DFT results

| compound | symmetry | system | method | volume [Å³ per atom] | expt. |
|---|---|---|---|---|---|
| In2Zn | I4/mcm | - | vdW-DF-cx | 22.1 | - |
| Bi2LaSb | C2/m | - | SevenNet-l3i5 (machine-learned potential) | 30.9 | - |
| ZrGeSb | P4/nmm | -1% uniaxial deformation along [001] | OFR2 | 20.6 | - |
| TiAl3-type Pd3V | - | - | vdW-DF2 | 16.0 | volume = 14.34 Å³/atom (diffraction) |
| Zn2ZrHf3N2 | Cm | - | PET-OMat-S (machine-learned potential) | 15.8 | - |
| GaHg2CuS4 | I-4 | - | PET-OMat-S (machine-learned potential) | 22.7 | - |
| GaTiPt | P6_3/mmc | - | r2SCAN meta-GGA | 15.3 | - |
| AlLuSi | I4_1md | - | vdW-DF-cx | 19.0 | - |